{"compound": "InSbSe", "space_group": "Pm", "method": "strained cells' stresses (r²SCAN+rVV10)", "longitudinal modulus, as AMSET was given it [GPa]": 36}
{"compound": "AlCl3", "space_group": "R-3c", "method": "DFT-r2SCAN", "density [g/cm³]": 2.72, "energy above competing phases [meV/atom]": 147, "cohesive energy [eV/atom]": 3.49, "measured": "AlCl3 (C2/m): density 2.44 g/cm³ (288 to 298 K), cohesive energy 1395.6 kJ/mol (298 K, standard enthalpy of atomisation)"}
{"compound": "NaH", "space_group": "P63/mmc", "method": "DFT-r2SCAN", "volume [Å³/atom]": 13.9, "measured": "NaH (Fm-3m): volume 14.53 Å³/atom (diffraction)"}
{"compound": "TiTeSe2O8", "space_group": "C2/c", "method": "r²SCAN+rVV10", "shear modulus [GPa]": 37, "Young's modulus [GPa]": 78}